Simulation summary

- FeTe (I4/m): DFT (r2SCAN) density of states within about 0.2 eV of the Fermi energy 0.526 states/eV per atom, DOS spin polarization near EF 20.51 %, max. atomic spin moment ms 3.040 μ_B [experiment: FeTe (P4/nmm): ordered moment = 2.3 μB (for Fe, approximate)]
- In2YRbI6 (R3): SevenNet-l3i5 (machine-learned potential) (remark: doubtful: it relaxed to a cell whose proportions differ from the given one's by over 8%) average volume per atom 55.5 Å³ per atom
- SnMn2 (P-62m), using the Mn2Ge cell parameters: PBEsol+DMFT long-time d-shell moment in the paramagnet (maximum over sites) 2.667 μ_B, largest instantaneous d-shell moment m_inst 3.019 μ_B
- WOF4 (C2/c): BEEF-vdW average volume per atom 16.2 Å³ per atom [experiment: WOF4 (C2/m): volume = 14.86 Å³/atom (diffraction)]
- Cr2Os (Fd-3m): PET-OMat-S (machine-learned potential) lowest zone-centre optic mode frequency (negative when imaginary) 123.3 cm^-1
- SnP (P-3m1): rev-vdW-DF2 modulus of rigidity (Hill average) 26.58 GPa, Young's modulus E in the Hill approximation 65.95 GPa, elastic stiffness c11 100.6 GPa, elastic stiffness c12 30.18 GPa, elastic stiffness c13 24.01 GPa, elastic stiffness c33 48.85 GPa
- Ga3InTi2Dy (Fmm2), [001]–[010] shear strain: +3.6%: DFT (PBEsol) calculated band gap 0.00 eV
- Mn3BeTe4 (P-4m2), under uniaxial strain of +1.5% in the [110] direction: DFT (r2SCAN) unit cell dimension a 4.332 Å, c-axis lattice parameter 12.52 Å, density 4.840 g cm⁻³, average nearest-neighbor distance ⟨dNN⟩ 2.647 Å, shortest Mn nearest-neighbour distance 2.713 Å, maximum distance from Mn to its first-shell neighbors 2.732 Å